Cs<sub>2</sub>Ni<sub>3</sub>S<sub>4</sub> (space group Fmmm) by DFT (PBEsol) -> bulk modulus 24 GPa
ordered Cd<sub>0.2</sub>Zn<sub>0.8</sub>Se<sub>0.8</sub>Te<sub>0.2</sub>(010) surface (space group Imm2), thickness t = 4.1 Å by HSE06 hybrid DFT -> surface energy 0.25 J m-2
UVC<sub>2</sub> (space group Pnma), neutral U vacancy (Vac<sub>U</sub>), periodic cell with 32 atoms by DFT (PBEsol) (remark: doubtful: the average over energy may be far from the value at the Fermi level itself, and can even change the other way) -> DOS near E<sub>F</sub> (about ±0.4 eV) 0.874 states/eV per atom
Ti<sub>2</sub>CrIr(110) surface (space group Fm-3m), thickness t = 8.6 Å by mBEEF -> net magnetization 0.54 μ_B/atom
TiS2 (space group I41/amd), Te substituting for Ti, 1 in 8 by AM05 (remark: doubtful: it includes the strain energy of another functional's geometry) -> energy of substitution 4.38 eV
Ni2AuIn (space group I-4m2), (100) surface, 5.7 Å film by r2SCAN meta-GGA (remark: doubtful) -> DOS near E<sub>F</sub> (about ±0.2 eV) 0.980 states/eV per atom
baryte (BaSO<sub>4</sub>) by evGW0@r2SCAN -> calculated largest gap near E<sub>F</sub> 9.261 eV, calculated HOMO-LUMO gap 9.261 eV
Ag<sub>2</sub>TeCl<sub>6</sub> (space group R-3), two-dimensional structure, number of layers: 1 by rev-vdW-DF2 (remark: doubtful) -> hole conductivity effective mass (directional harmonic mean) 2.397 m0
ordered Sc<sub>0.25</sub>In<sub>0.5</sub>Al<sub>0.25</sub>N(100) surface (space group I-4), thickness t = 12.0 Å by r2SCAN+D3(BJ) -> calculated energy gap 0.34 eV
HfVSi2O7 (space group C2), neutral O vacancy (site 2 of 4), 33-atom cell by r2SCAN meta-GGA -> calculated largest gap near E<sub>F</sub> 1.601 eV, calculated HOMO-LUMO gap 1.601 eV
ordered PbS<sub>0.25</sub>Se<sub>0.75</sub>(100) surface (space group P2<sub>1</sub>/m), thickness t = 8.6 Å by HSE06 hybrid DFT -> ionization potential (IP) 4.93 eV
LiNbO3-type LiReO<sub>3</sub>(11-20) surface, thickness t = 10.1 Å by r2SCAN meta-GGA -> E<sub>vac</sub> − E<sub>F</sub> 4.69 eV
tetragonal UFe₂P₂ (space group P4/nmm, #129), manganese replacing iron (Mn(Fe)) (4-fold site), Mn doping level: 25% by HSE06 hybrid DFT (remark: doubtful: a missing or small moment may come from starting with too little spin, or none) -> net spin magnetisation per cell 0.001 Bohr magnetons, largest single-site spin moment (m<sub>max</sub>) 0.012 Bohr magnetons
ThPbBr<sub>6</sub> (space group P-31c) by r2SCAN meta-GGA -> cell volume per atom 37.4 A^3/atom
ScZrN<sub>2</sub>(11-20) surface (space group R-3m), thickness t = 6.4 Å by WC -> E<sub>vac</sub> − E<sub>F</sub> 2.21 eV
ordered Hf<sub>0.75</sub>Zr<sub>0.25</sub>S<sub>1.5</sub>Se<sub>0.5</sub> (space group Pm), neutral interstitial S (S<sub>i</sub>), 24-atom simulation cell, with respect to the elemental phases by MACE-MPA-0+D3(BJ) (machine-learned potential) -> E<sub>f</sub> 0.92 eV
ordered Ga<sub>0.4</sub>Al<sub>0.6</sub>N (space group C2/m), C substituting for N (C<sub>N</sub>) (site 2 of 3), on 1 of 20 sublattice sites by r2SCAN meta-GGA -> calculated largest gap near E<sub>F</sub> 2.622 eV, calculated HOMO-LUMO gap 0.000 eV [measured: Ga0.4Al0.6N (alloy, wurtzite, P63mc): band gap = 4.72 eV (film, 295 K, optical transmission)]
ordered GaP<sub>0.8</sub>Sb<sub>0.2</sub> (space group Cm), Sn substituting for Ga (Sn<sub>Ga</sub>) (site 3 of 5), on 1 of 15 sublattice sites by LMBJ -> calculated largest gap near E<sub>F</sub> 1.326 eV, calculated HOMO-LUMO gap 0.000 eV
Ir3B2 (space group Fdd2), (010) surface, 6.0 Å film by r2SCAN+SOC -> E<sub>vac</sub> − E<sub>F</sub> 5.21 eV
NaCdSbS<sub>3</sub>(001) surface (space group C2/c), thickness t = 16.5 Å by DFT (PBEsol) -> calculated E<sub>g</sub>^dir 1.494 eV
Mg2AgInS4 (space group Fmm2) by MN12-SX -> calculated energy gap 2.66 eV
Na<sub>3</sub>InCl<sub>6</sub> (space group R-3), Se substituting for Cl (Se<sub>Cl</sub>), on 1 of 18 sublattice sites by DFT (PBEsol) -> energy of substitution 2.93 eV
Co<sub>3</sub>Ni(0001) surface (space group P6<sub>3</sub>/mmc), thickness t = 7.9 Å by DFT (PBEsol) -> surface energy 2.57 J m-2
D022 Pd<sub>3</sub>In, Co substituting for Pd (Co<sub>Pd</sub>) (site 1 of 2), on 1 of 24 sublattice sites by MACE-MPA-0 (machine-learned potential) -> energy of substitution 0.98 eV